Computed values

Formula & Space group & System & measured & Method & Volume [Å³ per atom] \\
\hline
MnZn & Pm-3m & (110) in-plane biaxial strain of +1% & unstrained MnZn (Pm-3m): volume 14.47 Å³/atom (diffraction) & WC & 12.9 \\
SrSn$_{2}$ & P6/mmm & - & - & r2SCAN & 33.1 \\
BaSrHf2O6 & P4/mmm & at 3 GPa & - & MACE-MPA-0 (machine-learned potential) & 14.3 \\
CdZnSe$_{2}$ & P3m1 & - & - & PET-OMAD-S+D3(BJ) (machine-learned potential) & 24.4 \\